{"formula": "Sr₃Zr₂RuO₉", "sg": "P4/mmm, No. 123", "case": "Y_{Sr} defect (site 1 of 2), 1 of 6 replaced", "xc": "r²SCAN", "cell length a [angstrom]": 4.062, "c-axis lattice parameter [angstrom]": 12.28, "⟨d_NN⟩ (dopant site, 12-fold coordination) [angstrom]": 2.763, "volume change per atom [%]": -0.668}
{"formula": "chalcopyrite CuInSe2", "sg": "I-42d", "xc": "r²SCAN", "cell length a [angstrom]": 5.803, "c-axis lattice parameter [angstrom]": 11.67, "ρ [g/cc]": 5.683, "average distance from each atom to its closest neighbor [angstrom]": 2.472, "average distance between Se and its 4 nearest neighbours [angstrom]": 2.521, "lab value": "a = 5.8, c = 11.5 Å (chalcopyrite), density 5.77 g/cm³ (chalcopyrite)"}
{"formula": "Y₂SbTe", "sg": "R3̄m, No. 166", "xc": "r²SCAN", "cell length a [angstrom]": 4.377, "c-axis lattice parameter [angstrom]": 21.49, "ρ [g/cc]": 5.967, "average distance from each atom to its closest neighbor [angstrom]": 3.073, "shortest interatomic distance [angstrom]": 3.047}
{"formula": "PbB4O7", "sg": "Pmn21", "case": "P substituting for O (site 1 of 4), 1 in 28", "xc": "HSE", "cell length a [angstrom]": 11.27, "b lattice parameter [angstrom]": 4.485, "c-axis lattice parameter [angstrom]": 4.238, "⟨d_NN⟩ (dopant site, 2-fold coordination) [angstrom]": 1.927, "volume change per atom [%]": 4.247}
{"formula": "BaMnAl₃", "sg": "Pm3̄m, No. 221", "case": "K_{Ba} defect, 1 of 8 replaced", "xc": "r²SCAN", "cell length a [angstrom]": 4.751, "⟨d_NN⟩ (dopant site, 12-fold coordination) [angstrom]": 3.292, "volume change per atom [%]": -0.369}
{"formula": "LuH2O2Cl", "sg": "P21/m", "xc": "HSE", "cell length a [angstrom]": 6.239, "b lattice parameter [angstrom]": 3.516, "c-axis lattice parameter [angstrom]": 6.617, "lab value": "a = 6.184, b = 3.513, c = 6.551 Å (single crystal, 140 K, single-crystal X-ray diffraction, on the paper's own axes)"}
{"formula": "Zr2VS4Te2", "sg": "Cm", "xc": "r²SCAN+D3(BJ)", "cell length a [angstrom]": 14.16, "b lattice parameter [angstrom]": 3.599, "c-axis lattice parameter [angstrom]": 9.582, "ρ [g/cc]": 4.520, "average distance from each atom to its closest neighbor [angstrom]": 2.550, "conventional-cell β [°]": 111.9}
{"formula": "KPF₆", "sg": "R3̄, No. 148", "case": "O_{F} defect, dopant: O, 16.7%", "xc": "r²SCAN", "cell length a [angstrom]": 7.183, "c-axis lattice parameter [angstrom]": 7.096, "mean nearest-neighbor distance d_NN of the dopant site [angstrom]": 1.657, "volume change per atom [%]": 1.807}